Calculated properties

With a calculation of Ce³⁺'s light (PBEsol ΔSCF and a learned potential's force constants), we obtain for double perovskite Cs2LiLuCl6 a width of each of Ce³⁺'s two emission bands at 300 K of 140 meV. Calculations on elpasolite Rb2NaYF6 [Fm-3m] with a calculation of Ce³⁺'s light (PBEsol ΔSCF and a learned potential's force constants) yield a width of each of Ce³⁺'s two emission bands at 300 K of 387 meV.